Calculations on ordered Ga$_{0.5}$Al$_{0.5}$N [R3m, no. 160] with optB88-vdW yield a theoretical direct band gap of 2.531 eV. With HSE06@PBE, we obtain for vacancy-ordered double perovskite rubidium hexachlorostannate (under 1.5 GPa) a theoretical direct band gap of 3.745 eV. In experiments on Rb2SnCl6 (Fm-3m) at ambient pressure, the optical gap is 4.42 eV (powder, diffuse reflectance). Calculations on SiGe [P-6m2] with GW (G0W0 from LDA) yield a theoretical direct band gap of 0.894 eV. Calculations on sphalerite-type cadmium selenide (under biaxial strain of -1% in the (001) plane) with GLLB-SC yield a theoretical direct band gap of 1.432 eV. In experiments on unstrained CdSe (sphalerite, F-43m), the band gap is 1.7 eV (300 K, direct). Calculations on laurite (ruthenium disulphide) with DFT-HSE06 yield a theoretical direct band gap of 1.958 eV. As measured, it has a smallest direct gap of 1.85 eV. With GW (G0W0 from LDA), we obtain for quicklime (+3.6% biaxial strain parallel to (001), zero out-of-plane strain) a theoretical direct band gap of 6.195 eV. As measured, unstrained CaO (NaCl structure, Fm-3m) has a smallest direct gap of 6.88 eV (2 K, at X). With GW (G0W0 from PBE), we obtain for 3C-silicon carbide (uniaxially strained by +4.5% along [111]) a theoretical direct band gap of 5.226 eV. Measurements on unstrained SiC (3C, F-43m) find a smallest direct gap of 6.0 eV (298 K). Calculations on zinc aluminum selenide [I$\bar{4}$, no. 82] with HSE06@PBE yield a theoretical direct band gap of 3.222 eV. When ZnAl2Se4 (I-4) is measured, the band gap is 3.52 eV (at 13 K, by optical spectroscopy, on a single crystal). Calculations on strontium selenide [Fm$\bar{3}$m, no. 225] (lattice fixed to that of BaSe) with DFT-PBE yield a theoretical direct band gap of 2.188 eV. In the lab, unstrained SrSe (NaCl type, Fm-3m) shows a smallest direct gap of 4.47 eV (single crystal, 2 K, direct gap at X point). With GW (G0W0 from PBE), we obtain for fluorite cadmium(II) fluoride (under biaxial strain of +2.25% in the (001) plane) a theoretical direct band gap of 5.989 eV. Experimentally, unstrained CdF2 (Fm-3m) has a smallest direct gap of 8.7 eV. With HSE06@PBE, we obtain for wurtzite CdTe [P63mc] (at 6 GPa) a theoretical direct band gap of 1.773 eV. Measurements on CdTe (P63mc) find a band gap of 1.47 eV (film, UV-Vis absorption). Calculations on tetragonal zirconium dioxide (+3% biaxial strain parallel to (001), zero out-of-plane strain) with DFT-PBEsol yield a theoretical direct band gap of 3.569 eV. Experiment gives ZrO2 (tetragonal, P42/nmc) a smallest direct gap of 5.87 eV (film, nanostructure, 5 nm layers in Al2O3 nanolaminate, Al2O3 absorption subtracted, optical transmission and reflection). Calculations on perovskite potassium trifluorozincate [Pm$\bar{3}$m, no. 221] with HSE06@PBE yield a theoretical direct band gap of 7.829 eV. Calculations on PtRb$_{2}$S$_{2}$ [Immm, no. 71] with BLYP yield a theoretical direct band gap of 1.924 eV. With HSE06@PBE, we obtain for Zn4S3Se [P-43m] a theoretical direct band gap of 3.026 eV. Calculations on BaGeHSc [P3m1, no. 156] (lattice fixed to that of BaAlGeH) with DFT-r2SCAN yield a theoretical direct band gap of 1.357 eV.